Calculated properties

DD-r2SCANH with spin-orbit coupling run on Ba2BiSbO6 (space group R-3, #148) finished: calculated band gap = 3.27 eV
DD-r2SCANH with spin-orbit coupling run on RbAcTiO4 (space group P4/nmm, #129) finished: calculated band gap = 4.94 eV
DFT-HSE06 run on Cd4In3Ga5S16 (space group P-4, #81) finished: calculated band gap = 2.94 eV
DFT-r2SCAN run on corundum-type In2O3 finished: calculated band gap = 1.80 eV [expt.: band gap 3.0 eV (corundum type, approximate)]
DFT-HSE06 run on Cs2NbVO6 (space group P21, #4) finished: calculated band gap = 4.62 eV
r2SCAN+rVV10 run on Cs2TiI6 (space group Fm-3m, #225) finished: calculated band gap = 1.02 eV [expt.: optical gap 1.02 eV (powder, indirect optical onset)]
DFT-r2SCAN run on DyHfGa6 (space group Fm-3m) (remark: 4f levels left out) finished: calculated band gap = 0.00 eV
DFT-r2SCAN run on CaLaSi2 (space group Amm2, #38) finished: calculated band gap = 0.00 eV